Simulation summary

At the PBE+D3(BJ) level, monoclinic ZrCl4 (zirconium tetrachloride) [P2/c, No. 13] (remark: doubtful) shows a lattice parameter a of 6.346 Å and a unit-cell edge length b of 7.436 Å. Experimentally, it has a = 6.361, b = 7.407, c = 6.256 Å (X-ray diffraction, on the paper's own axes).
According to r2SCAN meta-GGA, tetragonal Li5CuNb2S8 [P-4m2, No. 115] (far pair) has an E_int of the pair (< 0 for attraction) of 0.122 eV.
According to MACE-MPA-0 (machine-learned potential), Bh CoPt [P-6m2, No. 187] has an average volume per atom of 14 Å³/atom. Experiment gives CoPt (P4/mmm) a volume of 13.34 Å³/atom (diffraction).
At the DFT (PBE) level, the (100) surface of tetragonal ordered SrHf0.5Ti0.5O3 [I4/m, No. 87] (5.7 Å film) shows an ionization energy of 5.3 eV.
At the DFT (PBEsol) level, the (010) surface of bismite (bismuth oxide) (16.2 Å film) shows an ionization energy of 5.1 eV.
According to DFT (PBEsol), the (11-20) surface of rhombohedral Pb4SnSeTe4 [R3m, No. 160] (6.8 Å film) has a CBM depth below vacuum of 4.1 eV.
According to r2SCAN meta-GGA, the (001) surface of orthorhombic W2MoSi6 [C222, No. 21] (13.2 Å film) has a work function φ of 4.2 eV.
At the WC level, the (110) surface of Ta2NbIr [Fm-3m] (9.0 Å film) shows an electronic DOS in a window of about ±0.2 eV centered on the Fermi energy of 0.796 states/eV per atom.